Computed values

According to rigid-ion Morse (force field), rutile TiO₂ (P4₂/mnm) (+2% uniaxial strain along [100]) has a cell volume per atom of 10.6 A^3/atom. When unstrained TiO2 (P42/mnm) is measured, the volume is 10.41 Å³/atom (diffraction).